Crystal & Symmetry & Case & experiment & Method & Remark & Result \\
\hline
CrSCl (chromium sulfide chloride) & Pmmn & - & - & r²SCAN+rVV10 & the magnetic order is undecided & magnetic moment per atom 1.00 μ_B/atom \\
La12Ag3CuGe4S28 (10-11) surface & P3 & - & - & r2SCAN & perhaps lowered by a distortion & γ_surf 0.71 J/m² \\
ordered AgIn0.5Al0.5Te2 & I-4 & - & - & r2SCAN & - & calculated VBM–CBM gap 1.07 eV \\
ordered Mg0.125Cd0.875O (10-10) surface & P3m1 & - & - & the study of adsorption in HSE06 (starting from r²SCAN's structures) & - & hydrogen adsorption energy calculated with the HSE06 hybrid functional -0.91 eV \\
LiBiP4O12 & C2/c & - & - & HSE06 & - & cell volume per atom 12.8 Å³ per atom \\
YSc3O6 & Ia-3 & - & - & r2SCAN & - & calculated VBM–CBM gap 4.17 eV \\
La2NiRuO6 & P21/c & neutral O vacancy, O-rich & - & r2SCAN & - & formation enthalpy 4.31 eV \\
CaNi7Ge12O32 & Cm & - & - & r²SCAN+U & - & density 5.63 g/cm^3; E_hull (compound itself excluded from the hull) 87 meV per atom \\
Ca4N2HI & R-3m & - & - & HSE06 & - & calculated min. direct gap 3.25 eV \\
Sc3TeS & P2_1/m & - & - & r2SCAN & - & cell volume per atom 21.2 Å³ per atom \\
KZn(CO3)F & P-6c2 & - & - & r²SCAN+rVV10 & - & formation energy -2.04 eV per atom \\
cubic zinc nitride & - & - & Zn3N2 (Ia-3): optical gap 1.28 eV (film, optical transmission) & HSE06 & - & calculated VBM–CBM gap 0.96 eV \\
ScPtGe (101) surface & Pnma & - & - & r2SCAN & - & γ_surf 1.35 J/m² \\
Ba7CdGa32O56 & C2 & - & - & r2SCAN & - & cell volume per atom 14.8 Å³ per atom \\
Ba2CdS3 & Pnma & - & - & r²SCAN+rVV10 & - & magnetic moment per atom 0.00 μ_B/atom \\
V3C2 & Cmcm & temperature: 1600 & - & PET-MAD, by classical dynamics & - & average linear CTE (300–1600 K, MD with a universal MLIP) 9.9 ppm/K \\